Q: What does TM give for ordered Sc2Zr0.5Ti0.5O in P-6m2 (1/1 SL)?
A: The mean density of states in a window of roughly ±0.4 eV centred on E_F is 0.910 states/eV per atom.

Q: What does HISS give for RuNiPt4 in Amm2?
A: The theoretical bandgap is 0.00 eV.

Task: estimate the GGA-PBEsol result for Sr2Ni4GaGe in P21/m (2 + 2 superlattice).
Answer: theoretical bandgap 0.00 eV

Q: What does HSE06+D3 give for a 2D sheet of VSe2H (2L, θ = 180°, Se atop Se)?
A: The valence band maximum below the vacuum level is 6.06 eV.

Task: estimate the DFT-LDA result for Pt2B in P6_3/mmc.
Answer: heat of formation -0.21 eV per atom

Q: What does r2SCAN meta-GGA give for ordered RbZnAs0.5P0.5 in P-3m1 (2/2 SL)?
A: The directionally averaged hole effective mass (harmonic mean) is 0.165 m₀, the Voigt–Reuss–Hill shear modulus is 26.73 GPa, the isotropic Young's modulus in the Voigt–Reuss–Hill (VRH) scheme is 64.98 GPa, the Poisson's ratio ν_H in the Hill approximation is 0.215, the polycrystalline longitudinal elastic wave velocity v_l is 4.210 km/s and the transverse elastic wave velocity in the polycrystal is 2.536 km/s.

Q: What does SevenNet-0 (machine-learned potential) give for YGaSi2 in P4/mmm (remark: doubtful: it relaxed to a cell whose proportions differ from the given one's by over 8%)?
A: The Voigt–Reuss–Hill shear modulus is 19.50 GPa, the isotropic Young's modulus in the Voigt–Reuss–Hill (VRH) scheme is 54.60 GPa, the C11 is 94.62 GPa, the C12 is 81.02 GPa, the C13 is 93.38 GPa and the C33 is 134.1 GPa.

Q: What does AM05 give for ordered NbAs0.5P0.5 in Cm?
A: The heat of formation is -0.91 eV per atom.

Task: estimate the GGA-PBEsol result for ordered ZrCuSi0.5Ge0.5P in P-4m2 (1/1 SL).
Answer: V/N 15.0 Å^3/atom

Task: estimate the GGA-PBEsol result for ordered CuCNSe0.5S0.5 in Pc (2/2 SL).
Answer: V/N 17.8 Å^3/atom

Task: estimate the SCAN result for Cu2CrSbTe4 in R-3m (1/1 SL).
Answer: largest single-site spin moment (m_max) 3.375 μ_B

Q: What does MACE-MPA-0 (machine-learned potential) give for Y3HfO in Pm-3m?
A: The V/N is 22.7 Å^3/atom.

Task: estimate the TM result for CeIrSi in I4_1md.
Answer: V/N 19.8 Å^3/atom
Measurements on CeIrSi (P213) find a volume of 20.75 Å³/atom (diffraction).

Task: estimate the r2SCAN meta-GGA result for K2ScInO4 in P-6m2 (2/2 SL).
Answer: lowest photon energy hν with α ≥ 10 μm⁻¹ 4.799 eV, reflectance at 589 nm 10.50 %, n at 589 nm 1.959, extinction coefficient at 589 nm 0.000, n at 193 nm 2.089 and extinction coefficient at 193 nm 0.554

Q: What does AM05 give for ordered Ga2Se2Te0.5S0.5 in Pmm2 (2/2 SL)?
A: The directionally averaged hole effective mass (harmonic mean) is 0.541 m₀.

Q: What does rVV10 give for a sheet of Te2Se (two layers, turned 180°, Te over Te) (remark: doubtful)?
A: The electron affinity is 5.59 eV.

Task: estimate the r2SCAN meta-GGA result for Mg2Cd2Hg2S4TeSe in Cm (1/1 SL).
Answer: effective mass of electrons 0.14 m₀

Task: estimate the r2SCAN meta-GGA result for GaNbO4 in P2/c (remark: doubtful).
Answer: directionally averaged hole effective mass (harmonic mean) 2.134 m₀

Q: What does HSE06 hybrid DFT give for GdLuO3 in P3m1 (1/1 SL)?
A: The largest single-site spin moment (m_max) is 6.841 μ_B.

Q: What does r2SCAN-L give for CsTlNiSe2 in Imm2 (remark: doubtful: it includes the strain energy of another functional's geometry)?
A: The heat of formation is -0.64 eV per atom.

Q: What does GGA-PBEsol give for Rh4Co2Al3Pt3 in Cmmm (2/2 SL)?
A: The mean density of states in a window of roughly ±0.4 eV centred on E_F is 0.989 states/eV per atom, the spin polarization near the Fermi level is -17.38 % and the largest single-site spin moment (m_max) is 2.042 μ_B.

Q: What does r2SCAN meta-GGA give for ordered Ta1.5Nb1.5Pt in R32 (1/1 SL)?
A: The D_calc is 14.57 g/cm^3, the nearest-neighbor distance averaged over all atoms is 2.653 Å, the unit cell dimension a is 7.305 Å, the c is 8.967 Å, the mean separation ⟨d⟩ between niobium and its 14 closest neighbors is 3.005 Å and the mean separation ⟨d⟩ between tantalum and its 14 closest neighbors is 3.003 Å.

Task: estimate the GGA-PBEsol result for AuAlSn in Pmmn (2 + 2 superlattice).
Answer: heat of formation -0.28 eV per atom

Q: What does MS-B86bl give for FrKAu2Te2 in P-3m1?
A: The heat of formation is -0.68 eV per atom.